Simulation summary

HSE06, corrected for spin-orbit coupling gives thallium titanyl phosphate (TlTiO(PO$_4$)) [#33] a calculated minimum direct band gap of 4.09 eV.

r2SCANh gives yellow indium monochloride a calculated band gap E$_g$ of 2.95 eV.

HSE06+D3 predicts that K$_3$Ta$_2$AsSe$_{11}$ [#9] has an a-axis length of 14.626 Å, a unit-cell parameter b of 12.567 Å, a unit-cell parameter c of 9.745 Å and a crystallographic angle β of 100.70 deg.

In the lab, RbCoF3 (Pm-3m) shows a static permittivity of 6.14 (capacitance at 100 kHz). DFT (PBE) predicts that RbCoF3 [Pm-3m] has a static ε$_r$ of 8.4.

hybrid DFT (HSE06) gives ZrGeTe$_4$ [#36] a calculated minimum direct band gap of 0.99 eV.

HSE06+D3 predicts that spinel cobalt(II) chromite (remark: D3 may have made this false) has a static ε$_r$ of 9.7.

Experimentally, CaS (Fm-3m) has a volume of 23.03 Å³/atom (diffraction). revPBE+D3 predicts that rock-salt CaS [Fm-3m] has a volume per atom of 22.1 Å^3/atom.

r2SCANh gives BaLa2In2S7 [Pbam] (on the r2SCAN structure) a calculated minimum direct band gap of 2.32 eV.

Experimentally, CsLu7Se11 (Cmce) has a = 15.849, b = 13.858, c = 19.509 Å (293 K, diffraction, on the paper's own axes). B3LYP predicts that CsLu$_7$Se$_{11}$ [#64] has an a-axis length of 16.323 Å, a unit-cell parameter b of 14.149 Å and a unit-cell parameter c of 19.911 Å.

Measurements on NaVSi2O6 (C2/c) find a bulk modulus of 114.7 GPa (single crystal, single-crystal XRD in diamond-anvil cell to 11 GPa). revPBE+D3 gives natalyite (NaVSi$_2$O$_6$) a bulk modulus B$_0$ of 113 GPa.

As measured, AlH3 (R-3c) has a = 4.449, c = 11.804 Å (powder). RPBE predicts that AlH3 [R-3c] has an a-axis length of 4.677 Å and a unit-cell parameter c of 11.922 Å.

Measurements on FePd3 (Pm-3m) find a formation enthalpy of -63.99 kJ/mol (high-temperature direct synthesis calorimetry). revTPSS predicts that L12 FePd$_3$ has a formation energy from the elements of -0.11 eV atom⁻¹.

When TlSe (I4/mcm) is measured, a = 8.02, c = 7 Å (TlSe type, normal conditions). DFT (PBEsol) gives tetragonal thallium monoselenide an a-axis length of 7.955 Å.

PBE0 predicts that LaSbS$_2$Br$_2$ [#14] has a formation energy from the elements of -1.50 eV atom⁻¹.

optB86b-vdW gives Cr$_5$B$_3$ [#140] a m$_{spin}$(Cr) of 0.00 μ_B.

r2SCANh predicts that chromium(III) oxide chloride (CrOCl) [#59] has a net magnetic moment μ of 1.00 μB/atom.

B3LYP predicts that GaMo4S8 [F-43m] has a calculated band gap E$_g$ of 1.34 eV.

PBE+U predicts that kieserite-type FeSO$_4$·H$_2$O has an isotropic shear modulus of 23.7 GPa, an isotropic Young's modulus of 60.5 GPa, an isotropic Poisson ratio ν of 0.278, an elastic stiffness c11 of 111 GPa, an elastic stiffness c12 of 51.1 GPa and an elastic stiffness c13 of 27.4 GPa.

When Ni3P (I-4) is measured, the formation enthalpy is -0.544 eV/atom (298 K). HSE06+D3 predicts that Ni3P [I-4] has a formation energy from the elements of -0.58 eV atom⁻¹.

Experiment gives LaPt (Cmcm) a = 3.974, b = 11.037, c = 4.558 Å (on the paper's own axes). HSE06+D3 predicts that LaPt [Cmcm] has an a-axis length of 3.887 Å, a unit-cell parameter b of 10.874 Å and a unit-cell parameter c of 4.506 Å.

r2SCAN0 gives W$_5$B$_{21}$ [#176] a volume per atom of 8.4 Å^3/atom.

RPBE gives yttrium monoaluminate (YAlO$_3$) [#62] an elastic stiffness c33 of 336 GPa, an elastic stiffness c44 of 123 GPa and an elastic stiffness c66 of 146 GPa.

Measurements on TaB2 (P6/mmm) find a formation enthalpy of -209.2 kJ/mol (hexagonal, 298 K). LAK predicts that hexagonal tantalum diboride has a formation energy from the elements of -0.65 eV atom⁻¹.

Experimentally, Ni2NbAl (Fm-3m) has a = 5.97 Å. BEEF-vdW predicts that Ni2NbAl [Fm-3m] has an a-axis length of 6.013 Å.